Computed values

- Tl3Al (space group P-6m2), at 2 GPa: DFT (PBE) average electron speed at the Fermi level 9.179 10⁵ m/s
- IrAl3 (space group R-3m), -0.8% uniaxial strain along [1-100]: DFT (PBEsol) (remark: doubtful) average electron speed at the Fermi level 6.353 10⁵ m/s
- GdZn2 (space group P6/mmm), at 3 GPa: DFT (PBE) average electron speed at the Fermi level 4.666 10⁵ m/s, spin polarization around the Fermi energy 16.15 %, highest spin magnetic moment among all atomic sites 7.382 μ_B
- CsCl-type LiAg: DFT (r2SCAN) (remark: doubtful) average electron speed at the Fermi level 10.59 10⁵ m/s
- CdGeP2 (space group R3m): r2SCAN+D3(BJ) (remark: doubtful) average electron speed at the Fermi level 3.455 10⁵ m/s
- simple cubic Sb: DFT (PBE) average electron speed at the Fermi level 15.98 10⁵ m/s
- NbN (space group Fm-3m): DFT (PBEsol) average electron speed at the Fermi level 9.000 10⁵ m/s, GH 136.8 GPa, polycrystalline Young's modulus (Hill) 361.2 GPa, c11 714.9 GPa, c12 146.2 GPa, c44 79.72 GPa [lab value: shear modulus = 165 GPa (Voigt average of elastic constants measured by neutron scattering), Young's modulus = 400 GPa (sound velocity), C11 = 608 GPa (295 K, neutron scattering), C12 = 134 GPa (295 K, neutron scattering), C44 = 117 GPa (295 K, neutron scattering)]
- NiCu (space group I41/amd): DFT (r2SCAN) average electron speed at the Fermi level 2.059 10⁵ m/s
- ordered Hf0.5Zr0.5N (space group P-6m2): LAK (remark: doubtful) average electron speed at the Fermi level 4.628 10⁵ m/s
- Ga2SbBi (space group P4mm): PBE+D3(BJ) average electron speed at the Fermi level 5.922 10⁵ m/s
- AgIn (space group R-3m): DFT (PBE) average electron speed at the Fermi level 12.10 10⁵ m/s, energy relative to the P4mm phase -2.04 meV per atom
- B2 AlRh (space group Pm-3m): DFT (PBE) average electron speed at the Fermi level 4.872 10⁵ m/s, GH 90.77 GPa, polycrystalline Young's modulus (Hill) 235.8 GPa, c11 287.9 GPa, c12 149.4 GPa, c44 108.8 GPa
- InGaNSb (space group Pmm2): DFT (PBE) average electron speed at the Fermi level 7.209 10⁵ m/s
- ZrP2 (space group P6/mmm): DFT (r2SCAN) (remark: doubtful) average electron speed at the Fermi level 7.367 10⁵ m/s
- CoAl3 (space group Pm-3m), -2.4% uniaxial strain along [111]: SCAN (remark: doubtful) average electron speed at the Fermi level 5.938 10⁵ m/s
- CoCu2 (space group Fm-3m): optB86b-vdW average electron speed at the Fermi level 1.464 10⁵ m/s, spin polarization around the Fermi energy -79.13 %, highest spin magnetic moment among all atomic sites 1.408 μ_B
- HfVN2 (space group P-6m2): SCAN (remark: doubtful) average electron speed at the Fermi level 3.517 10⁵ m/s
- LaPb3 (space group Pm-3m): DFT (r2SCAN) (remark: doubtful) average electron speed at the Fermi level 5.450 10⁵ m/s
- WSe3 (space group Pm-3m): PBE+D3(BJ) (remark: doubtful) average electron speed at the Fermi level 5.487 10⁵ m/s
- TaN (space group P63/mmc): DFT (PBE) (remark: doubtful) average electron speed at the Fermi level 4.106 10⁵ m/s
- body-centered cubic Au: PBE+D3(BJ)+SOC average electron speed at the Fermi level 13.48 10⁵ m/s
- B2 VRu (space group Pm-3m): DFT (PBEsol) (remark: doubtful) average electron speed at the Fermi level 3.002 10⁵ m/s
- V2GeSn (space group P3m1): DFT-LDA average electron speed at the Fermi level 2.809 10⁵ m/s
- Nb (space group Fm-3m): WC average electron speed at the Fermi level 4.945 10⁵ m/s